Bi2 S3, free-standing 2D crystal, +2% in-plane biaxial strain; GLLB-SC; directionally averaged hole effective mass (harmonic mean): 1.217 m₀
tetragonal Ba1 F4 Sr1 (P4/mmm, tetragonal); WC; effective mass of electrons: 0.52 m₀
hexagonal S2 Sn1 Zn1 (P-6m2, hexagonal); GLLB-SC; effective mass of electrons: 0.83 m₀
trigonal Al1 Ga1 N2 (P3m1, trigonal), P3m1 ordering, 50% unlike pairs; HSE06@PBE; computed energy gap: 4.2 eV
tetragonal Cu2 Ga1 In1 S4 (I-4, tetragonal), at the lattice parameters of Cu2InGaSe4; DFT-r2SCAN; computed direct band gap: 0.228 eV
rhombohedral Bi2Te3 (R-3m, rhombohedral); PET-OMAD-S+D3(BJ) (machine-learned potential); V/N: 32 Å³ per atom [expt.: volume = 33.95 Å³/atom (diffraction)]
monoclinic As4 O1 Se1 (Pc, monoclinic); rev-vdW-DF2; V/N: 20 Å³ per atom
β-FeB (Pnma, orthorhombic), FM state; DFT-PBEsol; unit-cell parameter a: 5.354 Å; lattice constant b: 2.940 Å; lattice parameter c: 3.969 Å; ρ: 7.086 g cm⁻³; mean distance to the closest neighbouring atom: 1.958 Å [expt.: FeB (Pnma): a = 5.51, b = 2.95, c = 4.06 Å (powder, room-temperature XRD, on the paper's own axes); FeB (orthorhombic, Pnma): density = 6.73 g/cm³ (theoretical density)]
tetragonal Cs3 O2 Pt1 (P42/mnm, tetragonal); MACE-MPA-0 (machine-learned potential); bulk modulus B: 26 GPa
Hf3TiO8 (P-4m2); DFT-PBEsol; unit-cell parameter a: 3.522 Å; lattice parameter c: 10.27 Å; ρ: 9.276 g cm⁻³; mean distance to the closest neighbouring atom: 2.023 Å
trigonal As2 Ca1 Cd2 (P-3m1, trigonal), +3% isotropic strain within the (0001) plane; DFT-PBE; strain perpendicular to the (0001) plane: -2.034 %
rhombohedral Ga3 In2 N5 (R3m, rhombohedral), -1% isotropic strain within the (0001) plane; DFT-PBEsol; V/N: 13 Å³ per atom
tetragonal O2 Pb1 Sn1 (P4mm, tetragonal), +2% uniaxial strain parallel to [001]; SevenNet-l3i5+D3(BJ) (machine-learned potential) (remark: without LO-TO splitting); highest optical phonon frequency at Γ: 426 cm^-1
tetragonal Cd1 F2 (P42/mnm, tetragonal); GW (G0W0@PBE); computed energy gap: 5.5 eV [expt.: Cd1 F2 (Fm-3m): band gap = 7.8 eV (an indirect gap, at an unstated temperature)]
Ta2VC3 (Immm), -0.75% biaxial strain in the (100) plane; RPBE; N(E) within ~0.2 eV of EF: 0.409 states/eV per atom
monoclinic Al4 O8 Sn1 Zn1 (C2/m, monoclinic); SevenNet-l3i5 (machine-learned potential); heat of formation: -2.2 eV atom⁻¹
hexagonal Cu1 O1 (P63mc, hexagonal); DFT-PBEsol; N(E) within ~0.2 eV of EF: 1.113 states/eV per atom; Fermi velocity averaged over the Fermi surface: 2.293 10⁵ m/s; shear modulus (VRH average): 19.74 GPa; modulus of elasticity (Hill average): 56.73 GPa; c11: 156.4 GPa; c12: 129.1 GPa [expt.: Cu1 O1 (C2/c): shear modulus = 47 GPa (polycrystal, measured elastic data extrapolated to full density), Young's modulus = 125 GPa (polycrystal, measured elastic data extrapolated to full density)]
Ti4FeIr2Co (R-3m); DFT-PBE; magnetic moment: 0.3 μ_B/atom
Ba3 O4 Sn1, free-standing 2D crystal; DFT-HSE06; computed direct band gap: 2.321 eV
tetragonal As1 In1 Ni6 (P4/mmm, tetragonal), -1.2% isotropic strain within the (100) plane; DFT-PBEsol; E_strained − E_unstrained: 2.683 meV per atom; mean biaxial stress (tension positive): -2.995 GPa
hexagonal Se4 Ta1 W1 (P-6m2, hexagonal), +3% isotropic strain within the (0001) plane; rev-vdW-DF2; strain perpendicular to the (0001) plane: -1.053 %
Ni3Al (Fm-3m), at 3 GPa; DFT (LDA); V/N: 10 Å³ per atom
rhombohedral Ge7 Si3 (R3m, rhombohedral), at 0.5 GPa; GFN1-xTB (tight binding) (remark: doubtful: the gap is so narrow that the bands may be inverted); directionally averaged hole effective mass (harmonic mean): 0.092 m₀
monoclinic Co2 Ir1 Si4 Ti1 (Pm, monoclinic); SevenNet-l3i5 (machine-learned potential) (remark: without LO-TO splitting); highest optical phonon frequency at Γ: 439 cm^-1
monoclinic Pd1 Pt1 Si4 Ti2 (Pm, monoclinic); MACE-MPA-0 (machine-learned potential) (remark: doubtful: it relaxed to a cell whose proportions differ from the given one's by over 8%); softest optical mode frequency at q = 0 (negative if unstable): 76.20 cm^-1
rhombohedral As2 B5 N1 P2 (R3m, rhombohedral); CHGNet 0.3.0 (machine-learned potential); V/N: 12 Å³ per atom
W3MoS8, sheet, -1% uniaxial strain in its plane, at right angles to a shortest lattice vector; DFT-PBEsol; mean distance to the closest neighbouring atom: 2.390 Å; height difference Δz between the highest and lowest atoms: 3.141 Å; d_min(Mo–first shell): 2.389 Å; largest Mo–ligand distance in the first coordination shell: 2.397 Å; in-plane transverse strain: 0.218 %
monoclinic As1 In3 P1 Sb1 (Cm, monoclinic), -1.5% uniaxial strain parallel to [100]; DFT-r2SCAN; E_strained − E_unstrained: 1.867 meV per atom; uniaxial stress (tension positive): -1.331 GPa
orthorhombic N6 Nb5 Ta1 (Pmm2, orthorhombic); HSEsol; computed energy gap: 0.0 eV
orthorhombic O6 W1 Y2 (Aea2, orthorhombic), at the lattice parameters of Bi2WO6; DFT-PBEsol; mean distance to the closest neighbouring atom: 2.008 Å; average distance from the Y site to its 6 nearest neighbors: 2.302 Å
SnSiO4 (Pmn21); HSE06@PBE; computed direct band gap: 3.519 eV
cubic Cl8 Li6 Mn1 (Fm-3m, cubic); MACE-MPA-0 (machine-learned potential); heat of formation: -1.8 eV atom⁻¹